Simulation summary

cubic Laves phase ytterbium dialuminide by PBE → volume 20.3 Å³ per atom
wurtzite MgTe (P63mc) by r²SCAN+D4 → volume 33.5 Å³ per atom [expt.: volume 32.42 Å³/atom (diffraction)]
GdB6 (gadolinium hexaboride) (Pm-3m) by B3LYP → volume 9.9 Å³ per atom [expt.: volume 9.93 Å³/atom (diffraction)]
γ-Ge3N4 (Fd-3m) by RPBE → volume 10.5 Å³ per atom
α-ZrCr2 by r2SCAN → volume 16.7 Å³ per atom [expt.: volume 15.65 Å³/atom (diffraction)]
alpha-vanadium(V) oxide by PBE → volume 14.4 Å³ per atom [expt.: volume 12.65 Å³/atom (diffraction)]
CdI2-type germanium diiodide by r²SCAN0 → volume 37.5 Å³ per atom [expt.: GeI2 (P-6m2): volume 32.94 Å³/atom (diffraction)]
Ni4B3 (Pnma) by AM05 → volume 8.1 Å³ per atom [expt.: volume 8.36 Å³/atom (diffraction)]
chalcopyrite ZnSiAs2 (I-42d) by r²SCAN+D3 → volume 21.1 Å³ per atom
RuO2 (P42/mnm) by PBEsol → volume 10.3 Å³ per atom [expt.: volume 10.46 Å³/atom (diffraction)]
cyanospinel potassium zinc cyanide by PBE0 → volume 22.9 Å³ per atom [expt.: volume 22.41 Å³/atom (diffraction)]
Ba2ZnSi2O7 (C2/c) by r²SCANh → volume 14.8 Å³ per atom [expt.: volume 14.81 Å³/atom (293 K, diffraction)]
hexagonal close-packed magnesium by LAK → volume 22.3 Å³ per atom [expt.: volume 23.24 Å³/atom (diffraction)]
Li2SiO3 (Cmc21) by optB88-vdW → volume 9.9 Å³ per atom [expt.: volume 9.84 Å³/atom (diffraction)]
LiH (lithium hydride) (Fm-3m) by r2SCAN → volume 8.1 Å³ per atom [expt.: volume 8.16 Å³/atom (diffraction)]
Bi2Mo3O12 (P21/c) by r²SCANh → volume 14.1 Å³ per atom [expt.: volume 14.13 Å³/atom (296 K, diffraction)]
Pd2ZrGa (Fm-3m) by PET-OMat (a learned potential that was trained on PBE), at its own relaxed structure and not DFT's → volume 16.9 Å³ per atom
EuIrGe3 (I4mm) by vdW-DF3-opt2 → volume 19.7 Å³ per atom
RbSc(SeO3)2 (P63mc) by r2SCAN → volume 16.8 Å³ per atom [expt.: volume 16.57 Å³/atom (298 K, diffraction)]
CsCl-type TiRu by r²SCAN+D4 → volume 14.3 Å³ per atom [expt.: volume 14.47 Å³/atom (diffraction)]
HgSO4 (Pmn21) by PBE → volume 14.0 Å³ per atom [expt.: volume 12.59 Å³/atom (diffraction)]
K2AgVS4 (Fddd) by PBE → volume 27.4 Å³ per atom [expt.: volume 26.18 Å³/atom (diffraction)]
trirutile cobalt antimonate by PBEsol → volume 11.3 Å³ per atom [expt.: volume 11.14 Å³/atom (diffraction)]
orthorhombic lanthanum ferrite by optB86b-vdW → volume 11.4 Å³ per atom [expt.: volume 12.10 Å³/atom (50 K, diffraction)]